Simulation summary

| formula | symmetry | case | measured | theory | remark | result |
|---|---|---|---|---|---|---|
| stannite-type CZSiS | - | - | Cu2ZnSiS4 (wurtz-stannite, Pmn21): smallest direct gap 3.32 eV (300 K) | DD-r2SCANH | - | computed smallest direct gap 2.632 eV; median energy of the optical transitions 7.204 eV |
| MnGa2Al6 | P-62m | P-62m order with 67% unlike pairs | - | LDA | not the ground state; doubtful: it includes the strain energy of another functional's geometry | energy relative to the P-62m order with 0% unlike pairs 99.96 meV/atom |
| triclinic C₂₀H₂₈Se₄ | #2 | - | - | rVV10 | - | volume 9.8 Å³ per atom |
| tetragonal Cr1 Cu2 Pt9 | #123 | - | - | r²SCAN | doubtful | bulk modulus 241 GPa |
| tetragonal Ni7 Pd9 | #139 | - | - | PBEsol | doubtful | lowest optical phonon at the zone centre (negative if imaginary) 66.48 cm⁻¹ |
| cubic Au2 Co1 Sn1 | #225 | - | - | rev-vdW-DF2 | not the ground state | density of states within about 0.2 eV of the Fermi level 1.044 states/eV per atom; mean Fermi velocity 2.845 10⁵ m/s; spin polarisation near the Fermi level -61.35 %; largest spin moment on one atom 1.512 μB |
| Ni2CuAl5 | P2 | - | - | PBEsol | - | density of states within about 0.2 eV of the Fermi level 0.326 states/eV per atom |
| Ni3N | P6322 | +0.5% uniaxial strain along [1-100] | - | r²SCAN | - | mean transverse strain -0.173 % |
| UVC2 | Pnma | +1.5% uniaxial strain along [001] | - | r²SCAN | - | longest distance from C to its first shell of neighbours 2.448 Å; mean transverse strain -0.444 % |
| tetragonal Ge1 Li2 Mn1 Se4 | #121 | - | - | r²SCAN | - | electron effective mass 0.88 electron masses |
| trigonal Al2 Cu1 Rh3 | #156 | - | - | r²SCAN | - | elastic constant C33 372.4 GPa; elastic constant C44 64.68 GPa; Poisson's ratio (Hill average) 0.302; longitudinal speed of sound in a polycrystal 5.916 km/s; transverse speed of sound in a polycrystal 3.152 km/s; elastic Debye temperature 439.8 K |
| rhombohedral Au1 In1 Sn1 | #160 | - | - | SevenNet-0 (machine-learned potential) | without LO-TO splitting | highest zone-center phonon 125 cm⁻¹ |
| La2Pd4Pt2Si | C2/m | - | - | r²SCAN | - | formation energy -0.96 eV per atom |
| monoclinic Al3 As6 B1 Ga2 | #8 | - | - | r²SCAN | - | volume 21.3 Å³ per atom |
| orthorhombic Al1 Ni6 Ti1 | #25 | - | - | PET-OMat-S (machine-learned potential) | - | lowest optical phonon at the zone centre (negative if imaginary) 126.8 cm⁻¹ |
| ErMoN2 | R-3m | - | - | MACE-MPA-0 (machine-learned potential) | not the ground state | elastic constant C44 128.5 GPa; Poisson's ratio (Hill average) 0.277; longitudinal speed of sound in a polycrystal 5.823 km/s; transverse speed of sound in a polycrystal 3.233 km/s; elastic Debye temperature 470.8 K |
| CsGeBiI6 | P-31m | - | - | r2SCAN+rVV10 | doubtful: it includes the strain energy of another functional's geometry | energy relative to the P312 order 51.50 meV/atom |
| trigonal Mo1 Se1 Te1 | #164 | - | - | LDA | doubtful: it includes the strain energy of another functional's geometry | energy relative to the P1 structure -43.96 meV/atom |
| cubic perovskite SrNbO₃ | - | - | SrNbO3 (Pnma): volume 13.07 Å³/atom (diffraction) | rSCAN | - | volume 13.1 Å³ per atom |
| cubic strontium tin oxide | - | (111) plane strained biaxially by -1.5% | unstrained SrSnO3 (Pnma): volume 13.13 Å³/atom (diffraction) | SG4 | - | volume 13.2 Å³ per atom |
| hexagonal Co7 Pd1 | #187 | - | - | MACE-MPA-0 (machine-learned potential) | - | elastic constant C44 70.52 GPa; Poisson's ratio (Hill average) 0.302; longitudinal speed of sound in a polycrystal 5.745 km/s; transverse speed of sound in a polycrystal 3.061 km/s; elastic Debye temperature 450.5 K |
| trigonal Ba2 O3 Zn1 | #164 | - | - | PBEsol | - | formation energy -2.02 eV per atom |
| Cu2MgCl4 | Aem2 | - | - | PBEsol+D3(BJ) | doubtful: it includes the strain energy of another functional's geometry | formation energy -1.00 eV per atom |
| PbWS2Se2 | C2/m | - | - | HSE06 | - | computed band gap 0.00 eV |
| triclinic C₁₀H₆Br₂AgI₄N₂ | #2 | - | - | r2SCAN+D4 | - | density of states within about 0.4 eV of the Fermi level 0.113 states/eV per atom |
| tetragonal Co5 Hf4 Mg1 | #123 | - | - | MACE-MPA-0 (machine-learned potential) | - | bulk modulus 124 GPa |
| tetragonal As1 Br1 Ca3 Cl2 | #123 | in the Ca₃PBrCl₂ lattice | - | PBEsol | - | computed smallest direct gap 1.491 eV |
| tetragonal Ca1 Fe1 Ni1 Si2 | #119 | (001) plane strained biaxially by -3% | - | HSE06 | - | computed band gap 0.00 eV |
| cubic potassium antimony hexafluoride | #225 | +1.5% [001] uniaxial strain, lateral dimensions fixed | - | PBEsol | without LO-TO splitting | highest zone-center phonon 639 cm⁻¹ |
| hexagonal neptunium(III) iodide | #176 | - | - | r²SCAN | not the ground state | volume 39.2 Å³ per atom |
| cubic Hg1 K1 Sb1 Sr1 | #215 | - | - | PBEsol | - | bulk modulus 24 GPa |
| rhombohedral F6 Li2 Mo1 Na1 | #148 | - | - | WC | doubtful: differences from other cells or methods may come from unequal k-meshes, smearings or other settings | largest spin moment on one atom 2.061 μB |